Benchmark for LiSrAs (Pnma)

Volume. Calculations give 23.18 Å³/atom with r²SCANh, 23.31 Å³/atom with MACE-MPA-0 (machine-learned potential), 22.77 Å³/atom with vdW-DF-cx, 22.83 Å³/atom with optB86b-vdW, 22.5 Å³/atom with DFT-PBEsol, 23.46 Å³/atom with DFT-PBE, 22.52 Å³/atom with PET-OMAD-S (machine-learned potential), 22.78 Å³/atom with WC, 23.21 Å³/atom with DFT-r2SCAN, 22.9 Å³/atom with r²SCAN+rVV10, 23.13 Å³/atom with DFT-HSE06 and 21.44 Å³/atom with HSE06+D3. Measurements give 23.13 Å³/atom (295 K, diffraction).